Calculated properties

With r2SCAN+D4, we obtain for Hg3Al2Cl8 in P-1 a computed E_g^dir of 2.93 eV.

With r2SCAN+U, we obtain for tetragonal LiLaVO4 in P4/nmm a computed E_g^dir of 1.35 eV.

Calculations on body-centered tetragonal BN with hybrid DFT (HSE06) yield a computed E_g^dir of 7.34 eV. In the lab, BN (hexagonal (layered), P63/mmc) shows a smallest direct gap of 6.42 eV (film, 300 K, photocurrent excitation spectroscopy).

With hybrid DFT (HSE06), we obtain for monoclinic Cs2CaThO4 in P2/m a computed E_g^dir of 3.69 eV.

Calculations on monoclinic Cs2HgGeO4 in C2 with r2SCANh yield a computed E_g^dir of 3.65 eV and a crystallographic density D_x of 6.34 g/cm3.

With hybrid DFT (HSE06), we obtain for trigonal KSbF6 in P312 a computed E_g^dir of 8.03 eV, a crystallographic density D_x of 2.84 g/cm3 and a ΔE vs. competing phases of 8 meV per atom. In the lab, KSbF6 (cubic, Ia-3) shows a density of 3.457 g/cm³.

Calculations on orthorhombic CuHgSCl in Pbam with hybrid DFT (HSE06) yield a computed E_g^dir of 1.89 eV.

Calculations on hexagonal Tl3NbTe4 in P6_3 with hybrid DFT (HSE06) yield a computed E_g^dir of 2.01 eV.

With hybrid DFT (HSE06), we obtain for trigonal TlScCr2O8 in P-3m1 a computed E_g^dir of 3.72 eV.

Calculations on trigonal Tl3LuNb2O8 in P-3m1 with r2SCAN+rVV10 yield a computed E_g^dir of 3.53 eV.

Calculations on BaPb2I6 in R-3 with hybrid DFT (HSE06) yield a computed E_g^dir of 3.73 eV.

Calculations on monoclinic ZnIn2SnN4 in Pm with hybrid DFT (HSE06) yield a computed E_g^dir of 0.23 eV.

Calculations on monoclinic Sr2CaSnS4 in P2/m with hybrid DFT (HSE06) yield a computed E_g^dir of 2.67 eV.

With hybrid DFT (HSE06), we obtain for tetragonal Cu3BrCl2 in I-4m2 a computed E_g^dir of 2.35 eV.

Calculations on triclinic S2O7I3Cl3 in P1 with hybrid DFT (HSE06) yield a computed E_g^dir of 2.59 eV.

With DFT (r2SCAN), we obtain for tetragonal SnSi3S8 in P-4 a computed E_g^dir of 3.05 eV.

Calculations on LiReO2F4 in P-421m with hybrid DFT (HSE06) yield a computed E_g^dir of 5.01 eV.

Calculations on cubic K2Pb2S3 in I2_13 with hybrid DFT (HSE06) yield a computed E_g^dir of 2.32 eV.

With hybrid DFT (HSE06), we obtain for MoSb2O6 in Fmm2 a computed E_g^dir of 3.14 eV.

With r2SCAN+U+rVV10, we obtain for monoclinic Fr7Fe2Cl11 in C2/m a computed E_g^dir of 3.30 eV.

Calculations on Li6Zr2O7 in C2/c with hybrid DFT (HSE06) yield a computed E_g^dir of 5.74 eV.

Calculations on tetragonal CsKZnTe2 in I4mm with hybrid DFT (HSE06) yield a computed E_g^dir of 2.64 eV.

Calculations on orthorhombic Ba3BiO3Br3 in Pnma with hybrid DFT (HSE06) yield a computed E_g^dir of 5.16 eV.

Calculations on KPbSb in P63/mmc with hybrid DFT (HSE06) yield a computed E_g^dir of 0.38 eV.